r2SCAN run on B3N2P (space group I-4m2), at 3 GPa finished: lattice parameter a = 2.775 Å, c-axis lattice parameter = 11.83 Å, density = 3.335 g/cm3, nearest-neighbor distance averaged over all atoms = 1.670 Å, minimum distance from P to its nearest neighbors = 1.857 Å, d_max from P to its first coordination shell = 1.857 Å
PBEsol run on iridium antimonide IrSb (space group P6₃/mmc, #194) finished: lattice parameter a = 4.017 Å, c-axis lattice parameter = 5.525 Å, density = 13.51 g/cm3, nearest-neighbor distance averaged over all atoms = 2.699 Å, minimum distance from Ir to its nearest neighbors = 2.699 Å, d_max from Ir to its first coordination shell = 2.762 Å [measured: a = 3.978, c = 5.521 Å (NiAs type, 298 K)]
HSE06 run on aluminum scandium indium nitride AlScIn₂N₄ (space group I4/mmm, #139), at 8 GPa finished: lattice parameter a = 4.454 Å, c-axis lattice parameter = 8.779 Å, density = 6.818 g/cm3, nearest-neighbor distance averaged over all atoms = 2.138 Å, ⟨d⟩ from the Al site to its 6 NNs = 2.162 Å
r2SCAN run on CuNiP (space group F-43m) finished: lattice parameter a = 5.317 Å, density = 6.772 g/cm3, nearest-neighbor distance averaged over all atoms = 2.302 Å
r2SCAN run on cesium calcium chloride Cs₂CaCl₄ (space group I4/mmm, #139) finished: lattice parameter a = 5.379 Å, c-axis lattice parameter = 17.32 Å, density = 2.966 g/cm3, nearest-neighbor distance averaged over all atoms = 2.918 Å
HSE06+D3 run on BBr₃ (space group P6₃/m, #176), at 1 GPa finished: lattice parameter a = 6.363 Å, c-axis lattice parameter = 6.754 Å, density = 3.514 g/cm3, nearest-neighbor distance averaged over all atoms = 1.890 Å, minimum distance from B to its nearest neighbors = 1.890 Å, d_max from B to its first coordination shell = 1.890 Å [measured: BBr3 (BCl3 type, P63/m) at ambient pressure: a = 6.406, c = 6.864 Å (90 K); BBr3 (hexagonal, P63/m) at ambient pressure: density 3.41 g/cm³ (calculated from unit cell)]
r2SCAN run on Al₂PAs (space group R3m, #160) finished: lattice parameter a = 3.940 Å, c-axis lattice parameter = 19.31 Å, density = 3.067 g/cm3, nearest-neighbor distance averaged over all atoms = 2.392 Å, minimum distance from P to its nearest neighbors = 2.371 Å, d_max from P to its first coordination shell = 2.397 Å
r2SCAN run on B19 TiAu (space group Pmma, #51), -2% biaxial strain in the (100) plane finished: lattice parameter a = 4.670 Å, b-axis lattice constant = 2.902 Å, c-axis lattice parameter = 4.842 Å, density = 12.39 g/cm3, nearest-neighbor distance averaged over all atoms = 2.806 Å, minimum distance from Ti to its nearest neighbors = 2.806 Å [measured: TiAu (orthorhombic Pmma): a = 4.622, b = 2.914, c = 4.897 Å (5 K, neutron powder diffraction, on the paper's own axes)]
r2SCAN run on B₅Bi₂As₂Sb (space group R3m, #160) finished: lattice parameter a = 3.653 Å, c-axis lattice parameter = 44.87 Å, density = 7.145 g/cm3, nearest-neighbor distance averaged over all atoms = 2.169 Å, minimum distance from Sb to its nearest neighbors = 2.244 Å, d_max from Sb to its first coordination shell = 2.249 Å
r2SCAN run on intermetallic Hf₂Nb₂Zn (space group I4/mmm, #139) finished: lattice parameter a = 3.353 Å, c-axis lattice parameter = 16.70 Å, density = 10.76 g/cm3, nearest-neighbor distance averaged over all atoms = 2.856 Å
HSE06 run on α-AgGaO2 (space group R-3m), -1% uniaxial strain along [11-20] finished: lattice parameter a = 2.997 Å, c-axis lattice parameter = 18.58 Å, density = 7.271 g/cm3, nearest-neighbor distance averaged over all atoms = 2.016 Å, minimum distance from Ag to its nearest neighbors = 2.096 Å, d_max from Ag to its first coordination shell = 2.096 Å [measured: unstrained AgGaO2 (3-layer polytype, R-3m): a = 2.989, c = 18.523 Å (powder XRD)]
r2SCAN run on Al3NAs2 (space group I-4m2) finished: lattice parameter a = 3.728 Å, c-axis lattice parameter = 15.30 Å, density = 3.825 g/cm3, nearest-neighbor distance averaged over all atoms = 2.214 Å, minimum distance from Al to its nearest neighbors = 2.039 Å, d_max from Al to its first coordination shell = 2.388 Å
HSE06 run on rubidium platinum selenide Rb₂Pt₃Se₄ (space group Fmmm, #69) finished: lattice parameter a = 6.633 Å, b-axis lattice constant = 11.32 Å, c-axis lattice parameter = 13.68 Å, density = 6.930 g/cm3, nearest-neighbor distance averaged over all atoms = 2.757 Å
PBEsol run on O3-NaCoO2 (space group R-3m), +1% biaxial strain in the (0001) plane finished: lattice parameter a = 2.919 Å, c-axis lattice parameter = 15.34 Å, density = 5.011 g/cm3, nearest-neighbor distance averaged over all atoms = 2.033 Å, minimum distance from O to its nearest neighbors = 1.935 Å, d_max from O to its first coordination shell = 1.935 Å [measured: unstrained NaCoO2 (O3 three-layer trigonal, R-3m): a = 2.889, c = 15.609 Å (single crystal, hexagonal setting, single-crystal diffraction)]
r2SCAN run on ScGaAlN3 (space group I4mm), at 5 GPa finished: lattice parameter a = 3.034 Å, c-axis lattice parameter = 12.57 Å, density = 5.274 g/cm3, nearest-neighbor distance averaged over all atoms = 2.019 Å, minimum distance from Al to its nearest neighbors = 1.967 Å, d_max from Al to its first coordination shell = 2.145 Å
r2SCAN run on BeInAlTeSe₃ (space group P1, #1), at 1.5 GPa finished: lattice parameter a = 5.673 Å, b-axis lattice constant = 5.704 Å, c-axis lattice parameter = 6.673 Å, density = 4.859 g/cm3, nearest-neighbor distance averaged over all atoms = 2.345 Å, minimum distance from Se to its nearest neighbors = 2.241 Å